DFT results

SnCu2Sb [P-6m2] | r²SCAN | density of states within about 0.2 eV of the Fermi level 0.369 states/eV per atom | mean Fermi velocity 8.736 10⁵ m/s | Drude plasma energy (mean over directions) 7.171 eV | Drude plasma energy (in the basal plane) 7.487 eV | Drude plasma energy (along c) 6.492 eV | resistivity times mean free path, ρλ (mean over directions) 10.16 10⁻¹⁶ Ω m²
alpha-Sn [Fd-3m], -1% [111] uniaxial strain | GGA-PBE | density of states within about 0.2 eV of the Fermi level 0.072 states/eV per atom | energy relative to the unstrained cell 0.711 meV/atom | uniaxial stress, positive in tension -0.643 GPa
trigonal Bi2CaPb2 [P-3m1] | LDA (remark: doubtful) | density of states within about 0.2 eV of the Fermi level 0.439 states/eV per atom
B1 CdO, (111) in-plane biaxial strain of +1.5% | PBE+D3(BJ) (remark: doubtful) | density of states within about 0.2 eV of the Fermi level 0.046 states/eV per atom
TiZrC2 [I41/amd], on the lattice of HfZrC2 | WC | density of states within about 0.2 eV of the Fermi level 0.161 states/eV per atom
Ti2AlC MAX phase [P63/mmc] | GGA-PBE | density of states within about 0.2 eV of the Fermi level 0.353 states/eV per atom
hexagonal C2SiW [P63mc] | r²SCAN | density of states within about 0.2 eV of the Fermi level 0.324 states/eV per atom
TiAgAl2 [P-6m2] | GGA-PBEsol | density of states within about 0.2 eV of the Fermi level 0.481 states/eV per atom | mean Fermi velocity 3.778 10⁵ m/s | shear modulus (Hill average) 64.47 GPa | Young's modulus (Hill average) 162.9 GPa | elastic constant C11 185.7 GPa | elastic constant C12 74.67 GPa
cubic Pd3Sc [Pm-3m], in the YPd3 lattice | GGA-PBEsol | density of states within about 0.2 eV of the Fermi level 0.755 states/eV per atom | mean Fermi velocity 3.409 10⁵ m/s | shear modulus (Hill average) 51.69 GPa | Young's modulus (Hill average) 133.7 GPa | elastic constant C11 154.0 GPa | elastic constant C12 84.80 GPa
rock-salt ScS [Fm-3m] | LDA | density of states within about 0.2 eV of the Fermi level 0.479 states/eV per atom | mean Fermi velocity 7.839 10⁵ m/s
B2 AuY | r²SCAN | density of states within about 0.2 eV of the Fermi level 0.526 states/eV per atom | mean Fermi velocity 6.905 10⁵ m/s | shear modulus (Hill average) 32.53 GPa | Young's modulus (Hill average) 87.59 GPa | elastic constant C11 134.2 GPa | elastic constant C12 75.39 GPa
α-Ti, P = 6 GPa | RPBE | density of states within about 0.2 eV of the Fermi level 1.056 states/eV per atom | mean Fermi velocity 2.622 10⁵ m/s | Drude plasma energy (mean over directions) 3.900 eV | Drude plasma energy (in the basal plane) 3.850 eV | Drude plasma energy (along c) 3.997 eV | resistivity times mean free path, ρλ (mean over directions) 11.44 10⁻¹⁶ Ω m²; vs measured: Ti (P63/mmc) at ambient pressure: plasma energy 2.52 eV (Drude fit by eye to infrared optical constants)
rock-salt CTi | GGA-PBEsol | density of states within about 0.2 eV of the Fermi level 0.150 states/eV per atom | Drude plasma energy (mean over directions) 3.598 eV | resistivity times mean free path, ρλ (mean over directions) 23.34 10⁻¹⁶ Ω m² | mean Fermi velocity 5.642 10⁵ m/s
Li [Fm-3m], +3.6% biaxial strain in the (110) plane | r²SCAN | density of states within about 0.2 eV of the Fermi level 0.450 states/eV per atom | mean Fermi velocity 8.941 10⁵ m/s | Drude plasma energy (mean over directions) 6.768 eV | resistivity times mean free path, ρλ (mean over directions) 10.08 10⁻¹⁶ Ω m² | mean in-plane stress, positive in tension 0.812 GPa; vs measured: unstrained Li (Im-3m): plasma energy 6.4 eV (Drude fit to optical data)
tetragonal Al2GaN4P [I-42m], in the GaAl2BN4 lattice | GGA-PBEsol | density of states within about 0.2 eV of the Fermi level 0.293 states/eV per atom
TiWMoC2 [R3m] | r2SCAN+SOC | density of states within about 0.2 eV of the Fermi level 0.654 states/eV per atom
Nb3Ir [Pm-3n] | r²SCAN | density of states within about 0.2 eV of the Fermi level 0.574 states/eV per atom
gamma-CMo [P-6m2], P = 5 GPa | GGA-PBEsol | density of states within about 0.2 eV of the Fermi level 0.205 states/eV per atom | mean Fermi velocity 5.818 10⁵ m/s | shear modulus (Hill average) 265.4 GPa | Young's modulus (Hill average) 650.1 GPa | elastic constant C11 681.8 GPa | elastic constant C12 243.6 GPa
CrB-type BNi, (001) in-plane biaxial strain of +2% | GGA-PBEsol | density of states within about 0.2 eV of the Fermi level 0.296 states/eV per atom | mean Fermi velocity 4.402 10⁵ m/s | Drude plasma energy (mean over directions) 4.842 eV | resistivity times mean free path, ρλ (mean over directions) 11.02 10⁻¹⁶ Ω m² | energy relative to the unstrained cell 8.500 meV/atom | mean in-plane stress, positive in tension 8.460 GPa
orthorhombic CuIrW2 [Pmm2] | r2SCAN+D3(BJ)-ATM | density of states within about 0.2 eV of the Fermi level 0.606 states/eV per atom | mean Fermi velocity 4.219 10⁵ m/s
rock-salt NZr [Fm-3m] | AM05 | density of states within about 0.2 eV of the Fermi level 0.321 states/eV per atom | mean Fermi velocity 10.57 10⁵ m/s | Drude plasma energy (mean over directions) 8.997 eV | resistivity times mean free path, ρλ (mean over directions) 6.585 10⁻¹⁶ Ω m²; vs measured: NZr (Fm-3m): plasma energy 7.35 eV (film, 295 K, Drude-Lorentz fit to published optical spectra)
CInNb2 MAX phase | GGA-PBE | density of states within about 0.2 eV of the Fermi level 0.441 states/eV per atom
trigonal C2HfNb [P-3m1] | r²SCAN | density of states within about 0.2 eV of the Fermi level 0.301 states/eV per atom | mean Fermi velocity 5.780 10⁵ m/s
rock-salt ZrC [Fm-3m], +1.12% shear strain between [110] and [001] | r²SCAN | density of states within about 0.2 eV of the Fermi level 0.133 states/eV per atom | Drude plasma energy (mean over directions) 3.250 eV | resistivity times mean free path, ρλ (mean over directions) 31.72 10⁻¹⁶ Ω m² | energy relative to the unstrained cell 0.846 meV/atom | shear stress 1.855 GPa
hexagonal AgLi [P-6m2] | GGA-PBEsol | density of states within about 0.2 eV of the Fermi level 0.326 states/eV per atom | mean Fermi velocity 9.803 10⁵ m/s | Drude plasma energy (mean over directions) 7.542 eV | Drude plasma energy (in the basal plane) 7.895 eV | Drude plasma energy (along c) 6.782 eV | resistivity times mean free path, ρλ (mean over directions) 9.184 10⁻¹⁶ Ω m²
nickeline (AsNi), (0001) in-plane biaxial strain of +1% | GGA-PBEsol | density of states within about 0.2 eV of the Fermi level 0.600 states/eV per atom | Drude plasma energy (mean over directions) 6.486 eV | Drude plasma energy (in the basal plane) 6.508 eV | Drude plasma energy (along c) 6.442 eV | resistivity times mean free path, ρλ (mean over directions) 7.968 10⁻¹⁶ Ω m² | resistivity times mean free path, ρλ (in the basal plane) 7.952 10⁻¹⁶ Ω m²
tetragonal MoTa3 [P4/mmm] | GGA-PBE | density of states within about 0.2 eV of the Fermi level 1.149 states/eV per atom | mean Fermi velocity 5.266 10⁵ m/s
cubic PbSn2 [Fm-3m] | GGA-PBE | density of states within about 0.2 eV of the Fermi level 0.430 states/eV per atom
tetragonal Ag2Sc [I4/mmm] | GGA-PBEsol | density of states within about 0.2 eV of the Fermi level 0.394 states/eV per atom | mean Fermi velocity 5.190 10⁵ m/s | shear modulus (Hill average) 41.69 GPa | Young's modulus (Hill average) 110.4 GPa | elastic constant C11 125.8 GPa | elastic constant C12 104.2 GPa
damiaoite (In2Pt) | MS2 | density of states within about 0.2 eV of the Fermi level 0.372 states/eV per atom | mean Fermi velocity 11.59 10⁵ m/s
rhombohedral CNNb3 [R3m], in the Zr3CN lattice | PW91 | density of states within about 0.2 eV of the Fermi level 0.710 states/eV per atom
rhombohedral CSVW [R3m] | LAK | density of states within about 0.2 eV of the Fermi level 0.762 states/eV per atom | mean Fermi velocity 3.040 10⁵ m/s